Q: What does HSE give for CsKIn2O2 (Cm) (remark: without LO-TO splitting)?
A: The top optical phonon is 398 cm⁻¹.

Experimentally, Sb2Se3 (Pnma) has a highest zone-centre phonon of 213 cm⁻¹ (at 300 K, by Raman spectroscopy, on a single crystal).
Task: estimate the rVV10 result for antimonselite (antimony(III) selenide) (-3% (010) biaxial strain, out-of-plane dimension fixed) (remark: without LO-TO splitting).
Answer: top optical phonon 204 cm⁻¹